Calculations on monoclinic C3ClN (space group P21/m, No. 11) (at 3 GPa) with HSE06+D3 yield a cell length a of 4.700 Å, a b lattice parameter of 5.614 Å, a lattice parameter c of 5.843 Å, a crystal density of 1.866 g/cc, an average distance from each atom to its closest neighbor of 1.264 Å and a minimum first-shell distance around C of 1.159 Å.

Calculations on triclinic C3H6N8 (space group P-1, No. 2) with HSE06+D3(BJ) yield a CBM effective mass of 3.46 m_e.

With r²SCAN, we obtain for In2Ga3P5 (space group Cm) an E_form of -0.44 eV atom⁻¹.

With GGA-PBEsol, we obtain for trigonal Ge2Si5C (space group P3m1, No. 156) a mean atomic volume of 18.0 Å3/atom.

With r²SCAN, we obtain for orthorhombic AlTi5 (space group Cmmm, No. 65) a mean atomic volume of 16.9 Å3/atom.

With GFN1-xTB (tight binding), we obtain for orthorhombic B8P6SbAs (space group Amm2, No. 38) (-3.6% [001] uniaxial strain) a CBM effective mass of 0.51 m_e.

Calculations on orthorhombic Sn2Rh (space group Cmce, No. 64) with HSE yield a mean atomic volume of 20.2 Å3/atom. In the lab, Sn2Rh (I4/mcm) shows a volume of 19.37 Å³/atom (diffraction).

Calculations on inverse Heusler GaFeTi2 (-1.2% [111] uniaxial strain) with LDA (VWN) yield a density of states N(E) averaged over approximately EF ± 0.2 eV of 1.653 states/eV per atom and a mean Fermi velocity ⟨vF⟩ of 1.503 10⁵ m/s.

Calculations on tetragonal In4Pt3IrSr2 (space group P-4m2, No. 115) with HSE yield an elastic stiffness constant C33 of 128.5 GPa, an elastic stiffness constant C44 of 19.59 GPa, a Hill-averaged Poisson ratio of 0.390, an isotropic aggregate VP of 3.425 km s⁻¹, a polycrystalline shear wave velocity of 1.457 km s⁻¹ and an elastic Debye temperature θD of 172.4 K.

Calculations on AgHg2InSe2S2 (space group Pc) with r²SCAN yield a mean atomic volume of 27.0 Å3/atom.

With r²SCAN, we obtain for cubic Y3GeN (space group Pm-3m, No. 221) an E_form of -1.16 eV atom⁻¹.

With HSE06+D3, we obtain for cinnabar (mercury sulfide) a mean atomic volume of 25.4 Å3/atom. Measurements on HgS (P3221) find a volume of 23.55 Å³/atom (diffraction).

With revTPSS, we obtain for monoclinic ScLuGe2O7 (space group C2, No. 5) a CBM effective mass of 0.42 m_e.

With HSE, we obtain for tetragonal V2RbS2O (space group P4/mmm, No. 123) a density of states N(E) averaged over approximately EF ± 0.4 eV of 0.148 states/eV per atom and a largest atomic spin magnetic moment of 1.840 μB.

With PET-MAD-S 1.6 (machine-learned potential), we obtain for cubic TaK2Br6 (space group Fm-3m, No. 225) an isotropic aggregate VP of 2.410 km s⁻¹, a polycrystalline shear wave velocity of 1.317 km s⁻¹ and an elastic Debye temperature θD of 138.1 K.

Calculations on monoclinic BiSbP2Te6 (space group Cm, No. 8) with rev-vdW-DF2 yield a mean atomic volume of 30.5 Å3/atom.